Simulation summary

[HSE06] CdP2 (Pna21), Ga substituting for P (site 2 of 2), 1 in 16: calculated largest energy gap near the Fermi level = 0.910 eV, calculated HOMO-LUMO gap = 0.910 eV [experiment: undoped CdP2 (phase not stated): band gap 2.02 eV]
[r2SCAN+rVV10] Ba3CaRh2O9 (P-3m1, trigonal), C replacing O (next to 1 Rh), 1/18 substitution: near-Fermi-level density of states (DOS, window half-width ≈ 0.4 eV) = 0.270 states/eV per atom, spin polarisation near the Fermi level = -79.47 %, net μ_spin per cell = 5.999 Bohr magnetons, largest single-site spin moment (m_max) = 1.030 Bohr magnetons
[PBEsol] CaTi2O4 (Cmcm, orthorhombic), Re replacing Ti, 1/12 substitution: substitution energy E_sub = 5.33 eV
[PBEsol] delafossite CuInO2 (R-3m, rhombohedral): a = 3.309 Å, unit-cell edge length c = 17.26 Å [experiment: a = 3.292, c = 17.388 Å (diffraction)]
[HSE06] PbFCl-type CaHCl, Se replacing Cl, 1/16 substitution: substitution energy E_sub = 2.95 eV
[r2SCAN+SOC] Pt3In2 (P63/mmc, hexagonal), Ge replacing In (site 1 of 3), 1/16 substitution (remark: doubtful: it includes the strain energy of another functional's geometry): substitution energy E_sub = 0.59 eV
[r²SCAN] Zr5TaSi4 (P4/m, tetragonal), neutral H interstitial, 30-atom supercell, elemental reference states: ΔEf = -0.94 eV
[PBEsol] GaAl2AsSb2 (Cm, monoclinic) (remark: doubtful): static dielectric constant = 14.8
[r2SCAN+SOC] NbPt9Zn2 (P4/mmm, tetragonal), neutral Pt vacancy (site 2 of 4), supercell size: 24 atoms: near-Fermi-level density of states (DOS, window half-width ≈ 0.4 eV) = 0.609 states/eV per atom
[HSE06] Ga3N2P (P3m1), neutral Ga vacancy (next to 3 N), 24-atom cell, from the pure elements (remark: doubtful: it includes the strain energy of another functional's geometry): ΔEf = 5.42 eV
[PBEsol] NbCoAl (Pnma), (100) surface, 12.1 Å film: work function φ = 4.38 eV
[r²SCAN] Zr3ScFeCo3 (C2/c): near-Fermi-level density of states (DOS, window half-width ≈ 0.4 eV) = 0.517 states/eV per atom, spin polarisation near the Fermi level = 27.74 %, largest single-site spin moment (m_max) = 1.376 Bohr magnetons, mixing enthalpy with respect to I4/mmm Sc4FeCo3 and I4/mmm Zr4FeCo3 = -35.55 meV/atom
[PBEsol] cubic perovskite RbNiF3, neutral Rb interstitial, supercell size: 30 atoms: max. displacement of host atoms = 0.560 Å
[HSE06] Mn2CoSn (F-43m), Cr substituting for Mn (next to 4 Mn and 4 Sn), 1 in 16 (remark: doubtful: it includes the strain energy of another functional's geometry): substitution energy E_sub = 0.60 eV
[PET-MAD-S 1.6 (machine-learned potential)] Ti3N (R-3c, rhombohedral): C44 = 88.16 GPa, Poisson's ratio (Voigt–Reuss–Hill average) = 0.298, polycrystalline P-wave velocity = 7.556 km s⁻¹, transverse sound velocity vt of the polycrystalline aggregate = 4.052 km s⁻¹, elastic Debye temperature θD = 561.9 K
[PBEsol] Ba5NbN4F2 (Amm2, orthorhombic), O replacing N (4-fold site), 1/16 substitution: substitution energy E_sub = -2.67 eV
[PBEsol] CrCoIr2 (P4/mmm) (remark: doubtful: the cell and its end members may not have kept one structure): mixing enthalpy with respect to Pm-3m CrIr3 and Pm-3m CrCo3 = -11.04 meV/atom
[r²SCAN] CaCoGa4 (P21/m, monoclinic), neutral Ca vacancy, supercell size: 24 atoms: average outward breathing displacement of the defect's nearest neighbours = -0.086 Å, max. displacement of host atoms = 0.218 Å
[HSE06] Ti4InN (P21/m, monoclinic), Cd replacing In, 1/4 substitution: substitution energy E_sub = 0.58 eV
[r²SCAN] (010)-oriented Mg2La3Au3Sn surface (Amm2, orthorhombic), d_slab = 13.1 Å: near-Fermi-level density of states (DOS, window half-width ≈ 0.2 eV) = 0.762 states/eV per atom
[HSE12s] Ti4FePd3 (P4/mmm), (110) surface, 6.0 Å film: calculated band gap Eg = 0.00 eV
[HSE06] RbLiO (Pnma), S substituting for O, 1 in 8: a = 6.699 Å, b-axis length = 3.588 Å, unit-cell edge length c = 9.149 Å, average bond length at the dopant site (3 nearest neighbors) = 2.312 Å, lattice volume change on a per-atom basis = 7.596 %
[rev-vdW-DF2] (11-20)-oriented KTaO3 surface (R-3, rhombohedral), d_slab = 5.4 Å: calculated direct gap Eg,dir = 4.162 eV [experiment: bulk KTaO3 (Pm-3m): smallest direct gap 4.35 eV (single crystal, spectroscopic ellipsometry)]
[HSE06] (100)-oriented CaIr2SiGe surface (P4/nmm, tetragonal), d_slab = 4.1 Å: near-Fermi-level density of states (DOS, window half-width ≈ 0.2 eV) = 0.350 states/eV per atom
[PBEsol] In4ClI3 (Cmmm), neutral In vacancy (next to 2 Cl and 4 I), 32-atom cell, from the pure elements (remark: doubtful: the cell's symmetry or starting geometry may have kept it from a lower structure): ΔEf = 0.34 eV
[PBEsol] ScPd7Ge2 (I4/mmm, tetragonal) (remark: without LO-TO splitting): highest Γ-point phonon frequency = 250 cm-1
[MACE-MPA-0 (machine-learned potential)] Ba2MgO3 (C2/c, monoclinic): V/N = 18.5 Å^3/atom
[LDA] (11-20)-oriented RbMnVCl6 surface (P312, trigonal), d_slab = 12.6 Å: work function φ = 5.44 eV
[r2SCAN+SOC] (11-20)-oriented ZrPtGe surface (P63mc, hexagonal), d_slab = 8.6 Å: surface formation energy = 1.95 J/m²
[DD-PBE0] stannite Cu2ZnGeS4 (I-42m, tetragonal), Fe replacing Ge, 1/4 substitution: calculated largest energy gap near the Fermi level = 0.466 eV, calculated HOMO-LUMO gap = 0.000 eV, net μ_spin per cell = 4 Bohr magnetons, largest single-site spin moment (m_max) = 3.555 Bohr magnetons [experiment: undoped Cu2ZnGeS4 (stannite, I-42m): band gap 2.25 eV (300 K, direct)]
[WC] (100)-oriented Pb2SnSe3 surface (Cmmm, orthorhombic), d_slab = 9.1 Å: E_vac − E_VBM = 4.18 eV
[r2SCAN+SOC] (100)-oriented Zr2Rh2Au surface (P4/mbm, tetragonal), d_slab = 3.7 Å: surface formation energy = 1.88 J/m²